Calculated properties

CdLuNO (Pmma, No. 51) / DFT (r2SCAN) / volume: 15.2 Å³/atom
PdPt2Bi2 (R-3m, No. 166), -1% (0001) biaxial strain / DFT (PBEsol) / density of states within about 0.2 eV of the Fermi level: 0.416 states/eV per atom / energy relative to the unstrained cell: 2.175 meV/atom / mean in-plane stress, positive in tension: -1.663 GPa
Rb2ScAgCl6 (Fm-3m, No. 225) / hybrid DFT (HSE06) / lowest optical phonon at the zone centre (negative if imaginary): -39.43 cm⁻¹
TaOsRh2 (P4/mmm, No. 123) / DFT (PBEsol) (remark: doubtful: differences from other cells or methods may come from unequal k-meshes, smearings or other settings) / elastic constant C44: 222.1 GPa
Ba2SbZnN (P4/mmm, No. 123) / hybrid DFT (HSE06) / energy of formation: -0.26 eV/atom
HfTaNbC2 (Imm2, No. 44), -1% (001) biaxial strain / DFT (r2SCAN) / density of states within about 0.2 eV of the Fermi level: 0.275 states/eV per atom / energy relative to the unstrained cell: 4.695 meV/atom / mean in-plane stress, positive in tension: -5.592 GPa
MnSc2S2Se2 (P1) / LDA+U / net moment: 0.71 μB/atom
Mg4Se3Te (Cm, No. 8) / EV93 / mean electron mass: 0.25 m_e
TaNbN2 (P31m, No. 157) / BEEF-vdW / calculated band gap: 0.00 eV
AlBN2 (R3m, No. 160), under 3 GPa pressure / DFT (PBEsol) (remark: without LO-TO splitting) / top optical phonon: 1034 cm-1
LiBaSrO6I (R3, No. 146) / CAM-B3LYP / calculated smallest direct gap: 7.339 eV
CsNaCdO2 (C2/m) / MACE-MPA-0 (machine-learned potential) / volume: 20.1 Å³/atom
MgCd3SeTe3 (P3m1, No. 156), under uniaxial strain of +1.5% in the [11-20] direction / LAK / volume: 35.2 Å³/atom
Li2HfBr6 (P-31m, No. 162) / PET-OMAD-S+D3(BJ) (machine-learned potential) / energy of formation: -1.74 eV/atom
InAsO4 (Cmmm, No. 65) / BLYP / calculated band gap: 0.25 eV
SrCaAu2 (Amm2, No. 38) / DFT (PBEsol) / lowest optical phonon at the zone centre (negative if imaginary): 58.71 cm⁻¹ / electron-phonon coupling constant λ: 0.285 / electrons' mean free path at 300 K: 11.10 nm
HfZr2In9 (Fmmm, No. 69) / rev-vdW-DF2 / density of states within about 0.4 eV of the Fermi level: 0.390 states/eV per atom
NbSiC2 (P63mc) / SevenNet-l3i5 (machine-learned potential) / lowest optical phonon at the zone centre (negative if imaginary): 64.48 cm⁻¹
TaPd2 (Cmcm, No. 63), +0.8% (001) biaxial strain / MACE-MPA-0 (machine-learned potential) (remark: doubtful) / volume: 16.3 Å³/atom; vs measured: unstrained TaPd2 (Immm): volume = 15.36 Å³/atom (diffraction)
zinc-blende ZnS, -3% (111) biaxial strain, out-of-plane dimension fixed / HSE06+BSE / refractive index at 589 nm with excitons: 2.581; vs measured: unstrained ZnS (zincblende, F-43m): refractive index = 2.36 (single crystal, n0)
TiW2O8 (P-3m1), on the lattice of HfW2O8 / HSE06+D3 / calculated smallest direct gap: 3.957 eV
Ca2SnTe2Se (C2/m, No. 12) / DFT (PBEsol) (remark: doubtful: it relaxed to a cell whose proportions differ from the given one's by over 8%) / hole mass (harmonic mean over directions): 0.285 m_e / shear modulus (Hill average): 26.17 GPa / Young's modulus (Hill average): 65.68 GPa / highest zone-centre vibration of the computed cell: 222.2 cm⁻¹ / energy of mixing from Ca2SnTe3 and Ca2SnSe3 in the P-3m1 structure: 31.25 meV/atom / Poisson's ratio (Hill average): 0.255
TiCuAl (P4/nmm, No. 129) / DFT (PBEsol) / bulk modulus: 130 GPa
SrAg2Se2 (P-3m1, No. 164) / AFQMC / cohesive energy: 3.490 eV/atom
AlPS4 (I-4, No. 82) / DFT-LDA (remark: without LO-TO splitting) / top optical phonon: 544 cm-1
Zn2CdSe2Te (Cmc21) / PET-MAD-S 1.6 (machine-learned potential) / shear modulus (Hill average): 21.31 GPa / Young's modulus (Hill average): 56.09 GPa / Poisson's ratio (Hill average): 0.316 / longitudinal speed of sound in a polycrystal: 3.781 km/s / transverse speed of sound in a polycrystal: 1.962 km/s / elastic Debye temperature: 219.5 K
CdHgZn2S4 (R3m) / DFT (r2SCAN) / volume: 22.5 Å³/atom
HfTiSnO6 (P312), at 1.5 GPa / PET-OMAD-S+D3(BJ) (machine-learned potential) / volume: 11.1 Å³/atom
MoAu3 (Pmmn) / DFT (r2SCAN) (remark: doubtful) / bulk modulus: 144 GPa
HfW2C2 (R-3m) / PET-MAD-S 1.6 (machine-learned potential) / bulk modulus: 274 GPa
Cd4HgSeTe4 (I-4, No. 82), under uniaxial strain of -2.4% in the [110] direction / PET-MAD-S 1.6 (machine-learned potential) (remark: without LO-TO splitting) / top optical phonon: 168 cm-1
Lu2AlSi2 (Immm, No. 71), with the lattice vectors of Hf2AlSi2 / HSEsol / calculated band gap: 0.00 eV